Calculated properties

| compound | symmetry | experiment | method | remark | result |
|---|---|---|---|---|---|
| SrYb<sub>2</sub>O<sub>4</sub> | Pnma, orthorhombic | - | r²SCAN | - | net moment 0.29 μB per atom |
| La<sub>3</sub>CoO<sub>6</sub> | Cmc2<sub>1</sub>, orthorhombic | - | r²SCAN+U | - | elastic constant (C11) 178 GPa; elastic constant (C12) 69.0 GPa; elastic constant (C13) 87.5 GPa; elastic constant (C22) 178 GPa; elastic constant (C23) 82.8 GPa; elastic constant (C33) 227 GPa |
| MnI<sub>2</sub> (manganous iodide) | P-3m1, trigonal | - | r²SCAN+U+rVV10 | - | hole mass (in the ab plane) 1.3 m_e |
| Na<sub>3</sub>B<sub>5</sub>O<sub>8</sub>S | P2<sub>1</sub>/c, monoclinic | volume = 11.42 Å³/atom (diffraction) | r²SCAN | - | volume 11.5 Å³ per atom |
| MnSnGeO<sub>6</sub> | P4<sub>2</sub>nm, tetragonal | - | r²SCAN+U | - | elastic constant (C11) 298 GPa; elastic constant (C12) 198 GPa; elastic constant (C13) 153 GPa; elastic constant (C33) 501 GPa; elastic constant (C44) 129 GPa; elastic constant (C66) 228 GPa |
| C2H8Cl2CoN4S2 | Cc | - | r²SCAN+rVV10 | - | net moment 0.16 μB per atom |
| Y<sub>4</sub>Ga<sub>3</sub>Sn | Pmm2, orthorhombic | - | r²SCAN | metallic, and in good metals electrons carry most of the heat | bulk over shear modulus 1.48; longitudinal sound speed 4.89 km/s; transverse sound speed 2.91 km/s; mean sound speed 3.23 km/s; Debye temperature 329 K; minimum lattice thermal conductivity 0.70 W/(m K) |
| Ag<sub>7</sub>FeF<sub>12</sub> | R-3, rhombohedral | - | r²SCAN+U | - | log moment slope with log volume 0.02; hydrostatic bulk modulus 55.0 GPa |